formula & space group & system & observed & method & remark & result \\
\hline
Mg2Si & Fm-3m & +1% (111) biaxial strain & unstrained Mg2Si (Fm-3m): highest zone-centre phonon 266.9 cm⁻¹ (300 K, infrared-active TO mode) & SevenNet-0+D3(BJ) (machine-learned potential) & without LO-TO splitting & highest Γ-point phonon frequency 257 1/cm \\
COS & R3m & under an applied pressure of 4.5 GPa & - & DFT-LDA & - & cell volume per atom 15 Å^3/atom \\
Ba & Im-3m & +1.5% (001) biaxial strain & unstrained Ba (bcc, Im-3m): band gap 0 eV (a metal, no gap) & HSEsol & - & theoretical E_gap 0.0 eV \\
Sr4BiMoH4 & Cmmm & - & - & MACE-MPA-0 (machine-learned potential) & - & bulk modulus 26 GPa \\
YScIn2N4 & P4mm & [001] axis strained uniaxially by -2% & - & hybrid DFT (HSE06) & - & theoretical E_gap 1.5 eV \\
SrCu2Al3 & P6/mmm & - & - & DFT (PBEsol) & without LO-TO splitting & highest Γ-point phonon frequency 378 1/cm \\
Sn2GeSi5 & P-42m & +4.5% [110] uniaxial strain, lateral dimensions fixed & - & SCAN & doubtful: the gap is so narrow that the bands may be crossed or inverted & theoretical E_gap 0.0 eV \\
In3GaN4 & I-42m & +1% biaxial strain in the (001) plane & - & DFT (PBEsol) & - & E_strain 1.329 meV/atom; average in-plane normal stress (+ tensile, − compressive) 1.489 GPa \\
K2ThCu2S4 & C2/m & at 4.5 GPa & - & DFT (PBEsol) & - & lowest ω_opt(Γ) (< 0 if imaginary) 82.09 1/cm \\
SrAg2PbGe & Imm2 & - & - & HISS & - & cell volume per atom 25 Å^3/atom \\
MgLuNO & Pmma & - & - & DFT (PBEsol) & - & aggregate shear-wave velocity V_S 2.807 km s⁻¹; Debye temperature from elastic wave velocities 393.1 K \\
SrPtCuZn & R3m & - & - & vdW-DF3-opt2 & - & N(E) within ~0.2 eV of E_F 0.376 states/eV per atom; Fermi-surface average of v_F 6.213 10⁵ m/s \\
LuTaSe4 & P2/c & - & - & DD-RSH-CAM & - & theoretical minimum vertical band gap 1.202 eV \\
TiTa2NbC4 & P4/mmm & - & - & DFT (PBEsol) & - & lowest ω_opt(Γ) (< 0 if imaginary) 116.1 1/cm; e-ph resistivity at 300 K (I ∥ ab) 17.39 μΩ·cm; ρ_ph(300 K) along c 16.78 μΩ·cm; EPC constant λ 0.632; electronic mean free path at T = 300 K 5.173 nm \\
GaAlAsSb & P3m1 & under an applied pressure of 6 GPa & - & DFT-LDA & - & cell volume per atom 23 Å^3/atom \\
Sn3Si7 & I-4m2 & - & - & DFT (PBEsol) & - & cell volume per atom 24 Å^3/atom \\
Y4ZrNbZn6 & C2/m & - & - & DFT (PBEsol) & without LO-TO splitting & highest Γ-point phonon frequency 195 1/cm \\
Mg2GeO4 & Fd-3m & - & volume 10.01 Å³/atom (diffraction) & SevenNet-l3i5 (machine-learned potential) & - & cell volume per atom 10 Å^3/atom \\
BaSrCa2O2Te2 & P3m1 & - & - & r2SCAN+D3(BJ) & - & static dielectric constant ε_0 11 \\
Sc2S3 & C2/m & - & Sc2S3 (Fddd): band gap 2.53 eV (powder, diffuse reflection spectroscopy) & EV93 & - & theoretical minimum vertical band gap 1.855 eV \\
TiAlCo4 & F-43m & - & - & DFT (r2SCAN) & doubtful: two programs disagree under PBEsol & N(E) within ~0.2 eV of E_F 1.062 states/eV per atom; largest on-site spin moment 1.625 μB \\
InB3P2Sb2 & Cmm2 & - & - & DFT (PBEsol) & - & ΔE_f 0.3 eV/atom \\
ScHfTaO6 & P42nm & - & - & hybrid DFT (HSE06) & - & theoretical minimum vertical band gap 5.191 eV \\
beta-GaSe & P63/mmc & [1-100] axis strained uniaxially by -1.5% & unstrained GaSe (P63/mmc): volume 24.24 Å³/atom (diffraction) & PET-OMat-S+D3(BJ) (machine-learned potential) & - & cell volume per atom 24 Å^3/atom \\